{"compound": "ordered W0.5Mo0.5Pt", "space_group": "Pmm2", "method": "EAM (force field)", "cell volume per atom [Å³ per atom]": 16.4}
{"compound": "YScV2O8 (yttrium scandium vanadium oxide)", "space_group": "I-4", "system": "(001) plane strained biaxially by -0.75%", "method": "MS-PBEl", "cell volume per atom [Å³ per atom]": 11.4}
{"compound": "Mn5Ge", "space_group": "Cmmm", "method": "PBEsol", "remark": "doubtful; without LO-TO splitting", "highest phonon wavenumber at q = 0 (without LO–TO splitting) [cm^-1]": 311}
{"compound": "Sc-Ag compound Sc3Ag2", "space_group": "P-3m1", "method": "r2SCAN", "ΔE_f [eV per atom]": -0.07}
{"compound": "ordered Cs0.5Rb1.5NaP", "space_group": "P3m1", "method": "SevenNet-l3i5 (machine-learned potential)", "shear modulus (VRH average) [GPa]": 8.48, "E_Hill [GPa]": 21.47, "ω_max(Γ) of the simulation cell [cm^-1]": 173.2, "excess enthalpy over a mechanical mixture of P63/mmc Rb2NaP and P63/mmc Cs2NaP [meV/atom]": 1.948, "ν (Hill average)": 0.267, "polycrystalline longitudinal sound velocity [km/s]": 3.044}
{"compound": "CoB (cobalt boride)", "space_group": "Pnma", "system": "(001) plane strained biaxially by +1.6%", "method": "r2SCAN", "computed electronic band gap [eV]": 0.00, "expt.": "unstrained CoB (Pnma): band gap 0 eV (a metal, no gap)"}
{"compound": "Y2AsTe", "space_group": "R3m", "method": "PBEsol", "Debye temperature Θ_D from the average sound velocity [K]": 306.8}
{"compound": "LiInS2 (lithium indium sulfide)", "space_group": "R3m", "method": "HSE06", "computed minimum vertical band gap [eV]": 1.787, "expt.": "LiInS2 (orthorhombic wurtzite-type (beta-NaFeO2 type), Pna21): band gap 3.72 eV (single crystal, 80 K, optical absorption edge)"}
{"compound": "ScRhH6 (scandium rhodium hydride)", "space_group": "R-3m", "method": "PBEsol+SOC", "density of states within about 0.2 eV of the Fermi energy [states/eV per atom]": 0.047}
{"compound": "Ca-Rh compound Ca2Rh", "space_group": "I4/mcm", "method": "PBEsol", "ρ_0λ within the basal plane [10⁻¹⁶ Ω m²]": 16.91, "out-of-plane (c-axis) ρλ product [10⁻¹⁶ Ω m²]": 12.44, "ν (Hill average)": 0.299, "polycrystalline longitudinal sound velocity [km/s]": 4.371, "isotropic aggregate V_S [km/s]": 2.342, "Debye temperature Θ_D from the average sound velocity [K]": 267.3}
{"compound": "quaternary Heusler VFeCoSi", "system": "in the VFeCoGa lattice", "method": "LDA", "net magnetization [Bohr magnetons per atom]": 0.47, "expt.": "VFeCoSi (alloy, Fm-3m): saturation moment per atom 0.525 μB (film, 10 K, saturation magnetisation)"}
{"compound": "ordered In1.5Ga0.5Ge2O7", "space_group": "R-3m", "method": "HSE06", "computed electronic band gap [eV]": 3.01}
{"compound": "ordered NaIn0.5Ga0.5Se2", "space_group": "I-4", "method": "r2SCAN", "remark": "without LO-TO splitting", "highest phonon wavenumber at q = 0 (without LO–TO splitting) [cm^-1]": 248}
{"compound": "Ti2SiSb3", "space_group": "P-4m2", "method": "SevenNet-l3i5 (machine-learned potential)", "c44 [GPa]": 38.73, "ν (Hill average)": 0.305, "polycrystalline longitudinal sound velocity [km/s]": 4.598, "isotropic aggregate V_S [km/s]": 2.437, "Debye temperature Θ_D from the average sound velocity [K]": 299.1}
{"compound": "ordered Sn0.4Si0.1Ge0.5", "space_group": "R3m", "system": "P = 2 GPa", "method": "r2SCAN", "cell volume per atom [Å³ per atom]": 26.4}
{"compound": "Ta4AlGe (tantalum aluminum germanide)", "space_group": "I422", "method": "PET-MAD-S 1.6 (machine-learned potential)", "lowest optical phonon frequency at Γ (imaginary shown as negative) [cm^-1]": 93.98}